{"compound": "W3MoS5Se3", "space_group": "P3m1, #156", "system": "[11-20] axis strained uniaxially by +1.6%", "method": "GFN1-xTB (tight binding)", "remark": "doubtful: it relaxed to a cell whose proportions differ from the given one's by over 8%", "volume per atom [Å^3/atom]": 18.0}
{"compound": "Zr2Si2TeSe", "space_group": "P4mm, #99", "method": "SG4", "remark": "doubtful: it relaxed to a cell whose proportions differ from the given one's by over 8%", "volume per atom [Å^3/atom]": 19.3}
{"compound": "Si2CN4", "space_group": "Aea2, #41", "system": "[100] axis strained uniaxially by +1.2%", "method": "GFN1-xTB (tight binding)", "volume per atom [Å^3/atom]": 14.4}
{"compound": "Mg2C3", "space_group": "Pnnm", "system": "-3.6% biaxial strain in the (001) plane", "method": "HSE06", "volume per atom [Å^3/atom]": 12.0}
{"compound": "molybdenum nitride (Mo2N)", "space_group": "P-31m, #162", "method": "PET-OMat-S (machine-learned potential)", "volume per atom [Å^3/atom]": 12.3, "experimental value": "Mo2N (I41/amd): volume 11.76 Å³/atom (diffraction)"}
{"compound": "ScIn2S4Br", "space_group": "C2/m, #12", "method": "HSE06", "volume per atom [Å^3/atom]": 23.1}
{"compound": "actinium potassium selenide (AcKSe2)", "space_group": "R-3m, #166", "system": "ε_biax = -2% in the (0001) plane", "method": "PET-MAD-S 1.6 (machine-learned potential)", "volume per atom [Å^3/atom]": 33.0}
{"compound": "Ni2Cu3", "space_group": "C2/m", "method": "r2SCAN+rVV10", "volume per atom [Å^3/atom]": 10.8}